First-principles data

crystal & symmetry & case & functional & volume [Å³ per atom] & experiment \\
\hline
trigonal In3NiPd & P3m1 & - & PET-OMat-S (machine-learned potential) & 19.5 & - \\
rhombohedral CsRb4H5 & R-3m & - & r2SCAN+D4 & 27.3 & - \\
trigonal In3Rh2 & P-3m1 & P = 4 GPa & DFT (PBEsol) & 18.3 & - \\
orthorhombic SnS & Pnma & -2.25% uniaxial strain parallel to [010] & DFT (PBEsol) & 23.4 & unstrained SnS (Pnma): volume = 24.54 Å³/atom (diffraction) \\
Hf2Sn & I4/mmm & - & HSE06 hybrid DFT & 21.8 & - \\
monoclinic NaO3 & P21 & - & vdW-DF-C09 & 13.1 & NaO3 (Imm2): volume = 13.33 Å³/atom (diffraction) \\
monoclinic TiS3 & P21/m & - & r2SCAN+D3(BJ) & 18.4 & volume = 18.12 Å³/atom (293 K, diffraction) \\
trigonal Cd4SSe3 & P3m1 & - & DFT (PBEsol) & 27.2 & - \\
W2Nb2S4Te3Se & Pm & - & rVV10 & 22.6 & - \\
orthorhombic SnZr2 & Cmmm & - & DFT (PBEsol) & 21.5 & - \\
tetragonal CuZr2As4 & P-4m2 & (001) plane strained biaxially by -0.75% & HSE06 hybrid DFT & 18.3 & - \\
HfZr2S2Se4 & P3m1 & -0.75% biaxial strain in the (0001) plane & PET-OMAD-S+D3(BJ) (machine-learned potential) & 21.6 & - \\
tetragonal Al2In3N5 & I-4m2 & - & PET-OMat-S (machine-learned potential) & 13.7 & - \\
rhombohedral Hg3Cd2Te5 & R3m & (0001) plane strained biaxially by -3% & HISS & 33.4 & - \\
tetragonal TlTa3 & P4/mmm & - & PET-OMat-S (machine-learned potential) & 19.3 & - \\
rhombohedral SnCr2MgO6 & R3 & - & MACE-MPA-0 (machine-learned potential) & 10.9 & - \\
orthorhombic AsNO & I212121 & - & DFT (PBEsol) & 15.1 & - \\
rhombohedral Al2In3AsSb4 & R3m & P = 4.5 GPa & SevenNet-l3i5 (machine-learned potential) & 30.0 & - \\
tetragonal Ga2Se2Te & I41md & (110) plane strained biaxially by -4.5% & HSE06 hybrid DFT & 27.8 & unstrained Ga2Se2Te (I41md): volume = 28.26 Å³/atom (diffraction) \\
Cu2MnI4 & I-42m & - & MACE-MPA-0 (machine-learned potential) & 33.6 & - \\
orthorhombic TiZr2HfN4 & Pmm2 & - & MS2 & 11.2 & - \\
tetragonal AlZnPdRh & P4mm & +1.5% uniaxial strain parallel to [110] & r2SCAN meta-GGA & 13.7 & - \\
CsSnBr3 & R-3c & - & DFT-LDA & 35.9 & - \\
wurtzite MgO & - & - & BLYP & 12.7 & MgO (Fm-3m): volume = 9.34 Å³/atom (296 K, diffraction) \\